First-principles data

Experimentally, AgTlSe2 (P-31m) has a volume of 28.01 Å³/atom (diffraction). At the MACE-MPA-0 (machine-learned potential) level, AgTlSe2 in No. 119 shows a volume per atom of 26 Å3/atom.
At the PBE level, Ru5Rh in No. 187 shows a volume per atom of 14 Å3/atom.
According to r2SCAN+rVV10, MoReS6 in No. 83 has a volume per atom of 20 Å3/atom.
Measurements on unstrained Pd3P2S8 (P-3m1) find a volume of 22.54 Å³/atom (diffraction). According to rev-vdW-DF2, Pd3P2S8 in No. 164 (under uniaxial strain of +1.5% in the [1-100] direction) has a volume per atom of 23 Å3/atom.
In the lab, Cu2SnS3 (Cc) shows a volume of 20.11 Å³/atom (diffraction). According to MACE-MPA-0 (machine-learned potential), Cu2SnS3 in Cc has a volume per atom of 20 Å3/atom.
At the PET-OMAD-S (machine-learned potential) level, WTi4C5 in No. 166 ((10-10) biaxial strain, ε = +3%) shows a volume per atom of 10 Å3/atom.
At the rigid-ion Morse (force field) level, Sr2TiSnO6 in I4/m (+1% biaxial strain in the (001) plane) (remark: doubtful) shows a volume per atom of 13 Å3/atom.
According to PBEsol, ScWPt2 in No. 38 has a volume per atom of 16 Å3/atom.